Computed values

CoOS (P3m1, #156) was studied in PBE+D3(BJ), where its cell volume per atom equals 11.8 Å³ per atom. AlO₃Sc (R3c, #161) was studied in SevenNet-l3i5+D3(BJ) (machine-learned potential), where its cell volume per atom equals 9.8 Å³ per atom. Experiment gives AlO3Sc (Pnma) a volume of 9.30 Å³/atom (293 K, diffraction). Within PBE, O₃Sc₂ (R3̄c, #167) is found to have a cell volume per atom of 12.0 Å³ per atom. In the lab, O3Sc2 (Ia-3) shows a volume of 11.80 Å³/atom (diffraction). ordered Cs₀.₂₅Rb₀.₇₅ (Fm3̄m, #225) was studied in PET-OMAD-S (machine-learned potential), where its cell volume per atom equals 90.3 Å³ per atom. Within PET-MAD-S 1.6+D3(BJ) (machine-learned potential), trirutile-type F₆Li₂Ti is found to have a cell volume per atom of 10.3 Å³ per atom. In the lab, it shows a volume of 10.64 Å³/atom (diffraction). Within PBE, CoCu₃ (Pm3̄m, #221) is found to have a cell volume per atom of 11.8 Å³ per atom. CoNiS₂ (P3̄m1, #164) was studied in PBEsol, where its cell volume per atom equals 12.4 Å³ per atom. CGe₅Si₂ (P4̄2m, #111) was studied in r2SCAN, where its cell volume per atom equals 19.2 Å³ per atom. Within PBE, ScTaO4 (Cmmm) is found to have a cell volume per atom of 12.2 Å³ per atom. α-CdSO4 (Pmn21) was studied in MACE-MPA-0 (machine-learned potential), where its cell volume per atom equals 12.8 Å³ per atom. In experiments on it, the volume is 12.12 Å³/atom (diffraction). Within r2SCAN, Ta2W4C3N3 (Cm) is found to have a cell volume per atom of 10.6 Å³ per atom. Al6As2PSb3 (P31m) was studied in PBE, where its cell volume per atom equals 26.2 Å³ per atom. Hf2Ge (I4/mcm) was studied in PET-OMat-S (machine-learned potential), where its cell volume per atom equals 19.4 Å³ per atom. Within PET-OMAD-S (machine-learned potential), B₂InP₃ (Imm2, #44) is found to have a cell volume per atom of 15.1 Å³ per atom. Within PBEsol, CoNiPdRuSi₈ (R3m, #160) is found to have a cell volume per atom of 14.1 Å³ per atom. Within r2SCAN, Bi₃SbY₄ (Pm3̄m, #221) is found to have a cell volume per atom of 31.1 Å³ per atom.